r2SCAN+rVV10 predicts that Nb₆MoRu [I4/mmm, No. 139] has a formation energy of -0.17 eV atom⁻¹.
HSE06 with spin-orbit coupling, on the junction's k-mesh gives chalcopyrite BeSnP₂ a calculated energy gap E_g of the crystal forming the junction (spin-orbit interaction included) of 1.58 eV.
rev-vdW-DF2 predicts that cubic perovskite RbMgF3 [Pm-3m] has an average volume per atom of 13.7 Å³/atom.
r2SCAN gives ScTe (scandium monotelluride) [P6₃/mmc, No. 194] a plasma energy ħω_p (r2SCAN) of 2.30 eV, a line resistivity at 8 nm linewidth and 300 K (square cross-section, r2SCAN) of 92.2 μΩ cm, a phonon contribution to the resistivity at 77 K (Ziman formula, r2SCAN meta-GGA) of 13.84 μΩ cm, a Drude relaxation time at 300 K (r2SCAN) of 11.3 fs, a temperature coefficient of the phonon-limited resistivity at 300 K of 0.357 % per K and a maximum-to-minimum directional resistivity ratio from the r²SCAN functional of 2.03.
Experiment gives BaAg2SnS4 (I222) a volume of 24.78 Å³/atom (diffraction). r2SCANh predicts that BaAg2SnS4 [I222] has an average volume per atom of 25.3 Å³/atom.
r2SCAN predicts that Mg₄SiS₆ [Cc, No. 9] has a bulk modulus of 41 GPa.
r2SCAN predicts that the Ba₂Zr₃S₈ (311̄) surface [C2/m, No. 12] has an ionization energy of 5.91 eV.
AMSET without the carriers' screening of phonons (r2SCAN's bands fitted to HSE06's, with spin-orbit coupling) predicts that BaIn₂Sb₄ [Pnma, No. 62] (temperature: 900, bands: hse06, carriers: holes, doping: 19) has a p-type Seebeck coefficient S (10¹⁹ cm⁻³, 900 K, AMSET) of 203 uV/K, a peak thermoelectric power factor (PF) for holes calculated with AMSET at 900 K of 5.9 μW/(cm K²), a p-type PF_max (AMSET, best axis, 900 K) of 21.0 μW/(cm K²), a p-type power factor anisotropy at 900 K (AMSET, best-axis peak over worst-axis value at the same doping) of 78.8 and a maximum p-type thermoelectric figure of merit at 900 K (assumed κ_L) of 0.37.
r2SCAN+U predicts that Mn3Al2O8 [C2/m] has a bulk modulus of 183 GPa.
r2SCAN+U predicts that La3SmCr4O12 [Pm] has a calculated density of 6.87 g/cc and an energy above the convex hull of competing phases of 5 meV per atom.
Experiment gives CuAlS2 (I-42d) a density of 3.47 g/cm³ (chalcopyrite). r2SCAN predicts that chalcopyrite copper aluminum disulfide [I4̄2d, No. 122] has a calculated density of 3.50 g/cc, an energy above the convex hull of competing phases of -62 meV per atom and an atomization energy per atom of 4.32 eV atom⁻¹.
r2SCAN predicts that Sc₂GeS [R3̄m, No. 166] has an rms Fermi velocity of 5.69 10⁵ m/s, a ħω_p,a of 3.09 eV, a plasma frequency along the b axis of 3.09 eV and an ω_p,c of 2.55 eV.
optB86b-vdW predicts that SnTe₂ (tin ditelluride) [P3̄m1, No. 164] has an average volume per atom of 31.1 Å³/atom.
derived from AMSET without the carriers' screening of phonons (r2SCAN's bands fitted to HSE06's, with spin-orbit coupling), and from the phonons' Boltzmann equation (r2SCAN) gives Cu₂CdGeSe₃S [Cm, No. 8] a maximum p-type thermoelectric figure of merit at 600 K (κ_L scaled from 300 K) of 0.54.
r2SCAN predicts that Li₇TaO₆ [R3, No. 146] has an average volume per atom of 9.2 Å³/atom.
Boltzmann equation in r2SCAN, with Hg's mass set to 112.4 gives wurtzite-stannite Cu₂HgSiS₄ (temperature: 300, mass of: Hg, mass: 112.4) an average lattice thermal conductivity at 300 K (BTE, r2SCAN) with the atomic mass of one element changed of 1.85 W/(m·K), a lattice thermal conductivity along the most conductive direction at 300 K (BTE, r2SCAN, atomic mass of one element changed) of 2.07 W/(m·K), a minimum over directions of the lattice thermal conductivity κ_l at 300 K from r2SCAN Boltzmann transport with mass substitution on one element of 1.63 W/(m·K), a κ_L,max/κ_L,min at 300 K (r²SCAN, BTE, mass of one element modified) of 1.27, a direction-averaged κ_L at 300 K without isotope scattering (r2SCAN phonon BTE, modified atomic mass for one element) of 1.85 W/(m·K) and a mean relative phonon linewidth at 300 K (BTE, r2SCAN, one element's mass changed) of 4.18 %.
r2SCAN predicts that Mg₂ZnAs₂ [P3m1, No. 156] has an average volume per atom of 20.0 Å³/atom.
Eliashberg theory (on r2SCAN's linear response, with PBEsol's spin-orbit correction) predicts that HfZr₅C₄ [C2/m, No. 12] has a γ (r2SCAN, with SOC correction if any) of 10.06 mJ/(mol K²), an anisotropic Migdal–Eliashberg critical temperature T_c (r²SCAN, SOC-corrected where applicable) of 0.0 K, a λ_e-ph of 0.26, an isotropic Migdal–Eliashberg critical temperature of 0.0 K, a r2SCAN λ⟨ω²⟩ with spin-orbit correction where applied of 398 meV² and a logarithmic average phonon frequency ω_log in r2SCAN, including any spin-orbit correction of 27.3 meV.
r2SCAN gives the (001) surface of Sc2Co2Al [Immm] a vacuum work function of 2.54 eV.
r2SCAN gives Cu₂GeTeS₂ [Imm2, No. 44] a magnetization M of 0.00 Bohr magnetons per atom.
the Boltzmann equation for a metal (r2SCAN, scaled by Ziman's formula, with PBEsol's spin-orbit correction) gives WRu4Ga3 [Im-3m] (spin-orbit: if heavy) a r2SCAN Ziman electron-phonon resistivity at 77 K, SOC-corrected where applicable of 2.81 μΩ cm.
HSE06 gives VMo₂O₆ [P4₂/mnm, No. 136] a calculated min. direct gap of 0.46 eV.
r2SCAN predicts that the smithite AgAsS₂ (001) surface has an ionization energy of 5.39 eV.
the Boltzmann equation for a metal (on r2SCAN's electron-phonon coupling, with PBEsol's spin-orbit correction) gives Ta4GaC2 [Cmcm] a r2SCAN electron mean free path at 300 K, including any spin-orbit correction of 4.9 nm, a r2SCAN electron-phonon resistivity at 300 K, SOC-corrected where applicable of 51.09 μΩ cm, a 300 K resistivity of 8-nm-wide square nanowires from r2SCAN, corrected for spin-orbit interaction where applicable of 50.9 μΩ cm, a Drude momentum relaxation time of electrons at 300 K in r2SCAN, with any spin-orbit coupling correction included of 10.4 fs, a resistivity anisotropy ρ_max/ρ_min of 2.41 and a phonon contribution to the resistivity at T = 300 K along the best-conducting axis of 34.66 μΩ cm.
r2SCAN, for the best-conducting or the mean polarisation gives LiCa₃Sb [Cmcm, No. 63] (remark: above a zero of ε1 at 2.16 eV that is too damped to count) a lowest plasmon resonance energy (max-conductivity or avg. polarization) of 10.37 eV.
r2SCAN+rVV10 predicts that Ag6CrCl12 [R-3] has a calculated density of 4.38 g/cc, an energy above the convex hull of competing phases of 26 meV per atom, an atomization energy per atom of 2.82 eV atom⁻¹ and a Fermi-level density of states of 0.38 per eV per atom.
r2SCAN predicts that SrCa₂P₂ [P3̄m1, No. 164] has a calculated density of 2.67 g/cc, an energy above the convex hull of competing phases of -42 meV per atom and an atomization energy per atom of 3.91 eV atom⁻¹.
r2SCAN gives the Rb₄ZrTe₄ (110) surface [P4₂/nmc, No. 137] an E_surf of 0.10 J/m2.
HSE06, on the structure from r2SCAN+U gives trirutile cobalt antimonate an optical permittivity ε_opt of 4.11.
r2SCAN+rVV10, for the best-conducting or the mean polarisation gives HgSnSe [Cmme, No. 67] (remark: above a zero of ε1 at 0.89 eV that is too damped to count) a lowest plasmon resonance energy (max-conductivity or avg. polarization) of 13.96 eV.
AMSET without the carriers' screening of phonons (r2SCAN's bands fitted to HSE06's, with spin-orbit coupling) gives BiScS₃ [Pnma, No. 62] (temperature: 600, bands: hse06, carriers: holes, doping: 19) a p-type Seebeck coefficient S (10¹⁹ cm⁻³, 600 K, AMSET) of 441 uV/K, a peak thermoelectric power factor (PF) for holes calculated with AMSET at 600 K of 4.2 μW/(cm K²), a p-type PF_max (AMSET, best axis, 600 K) of 6.3 μW/(cm K²), a p-type power factor anisotropy at 600 K (AMSET, best-axis peak over worst-axis value at the same doping) of 3.0 and a maximum p-type thermoelectric figure of merit at 600 K (assumed κ_L) of 0.23.
HSE06+D3 gives MoSi2-type OsAl₂ a magnetization M of 0.00 Bohr magnetons per atom.